Computed values

In experiments on Gd6Mg23C (Fm-3m), the volume is 24.47 Å³/atom (298 K, diffraction). cubic Gd6Mg23C in #225 was studied in r²SCAN, where its volume equals 24 Å³ per atom.
RaCu2O2 in I41/amd was studied in r²SCAN, where its volume equals 17 Å³ per atom.
orthorhombic TaRh6In5 in #65 was studied in r²SCAN, where its volume equals 16 Å³ per atom.
As measured, Cu3B7O13I (F-43c) has a volume of 9.05 Å³/atom (diffraction). Within r²SCAN+U, cubic Cu3B7O13I boracite is found to have a volume of 9 Å³ per atom.
tetragonal Hf2ZrNi4Sb4 in #121 was studied in r²SCAN, where its volume equals 20 Å³ per atom.
Within r²SCAN, Ca3Mg3InGa2 in P-62m is found to have a volume of 25 Å³ per atom.
Within r²SCAN+rVV10, trigonal AcZnI in #164 is found to have a volume of 35 Å³ per atom.
Within r²SCAN+U, Fe2Ta2O7 in C2/m is found to have a volume of 14 Å³ per atom.
rhombohedral Sr2InRh3O8 in #160 was studied in r²SCAN, where its volume equals 14 Å³ per atom.
Within r²SCAN, tetragonal Ti3Se in #86 is found to have a volume of 16 Å³ per atom.
tetragonal Cu2PdGe in #119 was studied in r²SCAN, where its volume equals 13 Å³ per atom.
rhombohedral K3Pu3SnSe8 in #166 was studied in r²SCAN+rVV10, where its volume equals 31 Å³ per atom.
CaScZnGa in F-43m was studied in r²SCAN, where its volume equals 21 Å³ per atom.
monoclinic Ba2Cu2UTe5 in #12 was studied in r²SCAN+rVV10, where its volume equals 31 Å³ per atom.
Within r²SCAN, trigonal Ca4Pd2Ag3 in #164 is found to have a volume of 23 Å³ per atom.
Within r²SCAN, V6CrSi in Pm-3 is found to have a volume of 13 Å³ per atom.
Within r²SCAN, LiSbS2 in R-3 is found to have a volume of 22 Å³ per atom.
orthorhombic YMgZn in #62 was studied in r²SCAN, where its volume equals 22 Å³ per atom.
Within r²SCAN+rVV10, trigonal Fr2MnTe2S6 in #165 is found to have a volume of 31 Å³ per atom.
tetragonal TaNb14Zn in #123 was studied in r²SCAN, where its volume equals 18 Å³ per atom.
cubic Sr4Si23 in #223 was studied in r²SCAN, where its volume equals 20 Å³ per atom.
tetragonal La5AuGa4 in #123 was studied in r²SCAN, where its volume equals 27 Å³ per atom.
tetragonal Hf2FeCoIr2Ga2 in #115 was studied in r²SCAN, where its volume equals 15 Å³ per atom.
orthorhombic GdY2Mg3HgAl2 in #38 was studied in r²SCAN, where its volume equals 24 Å³ per atom.